Within DFT (r2SCAN), ordered Hf0.5Zr0.5Cu (P4mm) is found to have a volume of 17 Å³/atom.
Within DFT-PBEsol, AlNbO4 (P2/c) is found to have a volume of 10 Å³/atom.
Within optB88-vdW, V2Rh2ZnIn (P4mm) is found to have a volume of 16 Å³/atom.
PdTe3Se2 (P2/m) was studied in hybrid DFT (HSE06), where its volume equals 27 Å³/atom.
MgLiCuZn (F-43m) was studied in DFT (r2SCAN), where its volume equals 15 Å³/atom.
Fe2CoNi (F222) was studied in DFT-PBEsol, where its volume equals 11 Å³/atom.
When unstrained Cs3Bi2Br9 (P-3m1) is measured, the volume is 38.79 Å³/atom (diffraction). Within rev-vdW-DF2, vacancy-ordered layered perovskite Cs3Bi2Br9 (-3% biaxial strain in the (0001) plane) is found to have a volume of 38 Å³/atom.
Experiment gives NiAs2 (Pa-3) a volume of 16.01 Å³/atom (diffraction). pyrite-type NiAs2 (Pa-3) was studied in DFT-PBEsol, where its volume equals 16 Å³/atom.
InGa2 (I41/amd) was studied in HISS, where its volume equals 21 Å³/atom.
Within DFT (r2SCAN), Ba2SrCa (Cmmm) is found to have a volume of 56 Å³/atom.
RbCdAsF6 (P312) was studied in DFT (LDA), where its volume equals 18 Å³/atom.
Cu3Ga (Pm-3m) was studied in PET-OMAD-S (machine-learned potential), where its volume equals 12 Å³/atom.
Within DFT-PBEsol, Al2PSb (R3m) is found to have a volume of 25 Å³/atom.
As measured, BaSi2 (P-3m1) at ambient pressure has a volume of 25.20 Å³/atom (diffraction). trigonal BaSi2 (P-3m1) (at 1 GPa) was studied in DFT (LDA), where its volume equals 24 Å³/atom.
La5ScIn2N2 (I4/mmm) was studied in DFT-PBEsol, where its volume equals 24 Å³/atom.
Ni4SeO3 (I-42m) was studied in DFT (r2SCAN), where its volume equals 12 Å³/atom.
Within DFT (r2SCAN), ZrTiTa2Si2 (I4mm) is found to have a volume of 17 Å³/atom.
Within r2SCAN+D3(BJ), ordered In0.75Al0.25N (R3m) is found to have a volume of 14 Å³/atom.
Within PET-OMAD-S (machine-learned potential), Cu2InAlO4 (P2/m) is found to have a volume of 12 Å³/atom.
Within r2SCAN+SOC, Zr4PdZn (Cmmm) is found to have a volume of 20 Å³/atom.
Within r2SCAN+rVV10, SnHgSe2 (P63mc) is found to have a volume of 29 Å³/atom.
When SiO2 (P3221) at ambient pressure is measured, the volume is 12.55 Å³/atom (diffraction). Within DFT (r2SCAN), alpha-quartz SiO2 (P3221) (at 4.5 GPa) is found to have a volume of 12 Å³/atom.
Within DFT-PBEsol, Nb2B (R3m) is found to have a volume of 14 Å³/atom.
In the lab, unstrained CuSbS2 (Pnma) shows a volume of 20.70 Å³/atom (diffraction). chalcostibite CuSbS2 (-1.6% biaxial strain in the (001) plane) was studied in PET-OMat-S+D3(BJ) (machine-learned potential), where its volume equals 20 Å³/atom.
Within N12, BaCuAs2 (R-3m) is found to have a volume of 23 Å³/atom.
Experimentally, BaAgP (P63/mmc) has a volume of 25.76 Å³/atom (diffraction). BaAgP (P63/mmc) was studied in DFT (r2SCAN), where its volume equals 26 Å³/atom.
Ga3BN2P2 (P3m1) was studied in vdW-DF-cx, where its volume equals 14 Å³/atom.
Within PBE0, Pb3SnSTe3 (R3m) is found to have a volume of 32 Å³/atom.
Within SOGGA, Sc2YAl2N5 (R3m) is found to have a volume of 11 Å³/atom.
Within MACE-MPA-0 (machine-learned potential), ordered NiSn1.25Ge0.75 (P-43m) is found to have a volume of 19 Å³/atom.
Within PET-OMat-S (machine-learned potential), ordered W1.5Mo1.5Pt (P-4m2) is found to have a volume of 16 Å³/atom.
In the lab, SnO2 (P42/mnm) shows a volume of 11.91 Å³/atom (diffraction). Within hybrid DFT (HSE06), alpha-PbO2-type SnO2 (Pbcn) is found to have a volume of 12 Å³/atom.